Computed values

trigonal CrN3TiV (P3m1, no. 156)
functional: DFT (LDA)
net magnetic moment μ: 0.28 Bohr magnetons per atom

trigonal Ca2F2Se (P-3m1, no. 164)
functional: DFT-r2SCAN
static dielectric constant ε0: 9.2

trigonal MoPd3Si5 (P3m1, no. 156), same cell size and shape as MoNi3Si5
functional: r²SCAN+rVV10
D(E) averaged from about 0.2 eV below to about 0.2 eV above EF: 0.383 states/eV per atom

monoclinic C4OS5 (Pc, no. 7), under 4 GPa pressure
functional: HSE12s
electron effective mass m*: 1.30 m0

orthorhombic CoZn (Pmmn, no. 59)
functional: DFT-r2SCAN
remark: doubtful
min. optical phonon freq. at Γ (imag. as negative): 130.8 cm⁻¹

trigonal AuCoCu4Sn6 (P-3m1, no. 164), under 5 GPa pressure
functional: SevenNet-l3i5 (machine-learned potential)
average volume per atom: 18.5 A^3/atom

tetragonal Bi2HoIO4 (P4/mmm, no. 123)
functional: DFT-PBEsol
a: 3.890 Å
unit cell dimension c: 9.494 Å
crystal density: 8.944 g cm⁻³
nearest-neighbor distance averaged over all atoms: 2.421 Å
experiment: a = 3.897, c = 9.559 Å (diffraction)

tetragonal CdCrPt2 (P4/mmm, no. 123)
functional: PBEsol+DMFT
largest screened d-shell local moment in the paramagnetic phase: 3.464 Bohr magnetons
largest instantaneous d-shell moment m_inst: 3.714 Bohr magnetons